{"formula": "Sn₇SBr₁₂", "sg": "R3̄", "xc": "r2SCAN+rVV10", "atomic volume [Å³ per atom]": 34}
{"formula": "AmBS₃", "sg": "Pna2₁", "xc": "r2SCAN", "atomic volume [Å³ per atom]": 20}
{"formula": "Fr3(NH3)4F3", "sg": "I-43d", "xc": "r2SCAN", "atomic volume [Å³ per atom]": 13}
{"formula": "La₆Ge₂PS₃", "sg": "C2/m", "xc": "r2SCAN+rVV10", "atomic volume [Å³ per atom]": 28}
{"formula": "CaTi2O4", "sg": "Pnma", "xc": "r2SCAN+U", "atomic volume [Å³ per atom]": 11, "experiment": "CaTi2O4 (Cmcm): volume 10.87 Å³/atom (diffraction)"}
{"formula": "Ac3PtO6", "sg": "P2/m", "xc": "r2SCAN", "atomic volume [Å³ per atom]": 17}
{"formula": "Cs2Li2ThTe4", "sg": "C2/m", "xc": "r2SCAN+rVV10", "atomic volume [Å³ per atom]": 36}
{"formula": "Rb₃KVCl₆", "sg": "R3̄c", "xc": "r2SCAN+U+rVV10", "atomic volume [Å³ per atom]": 29}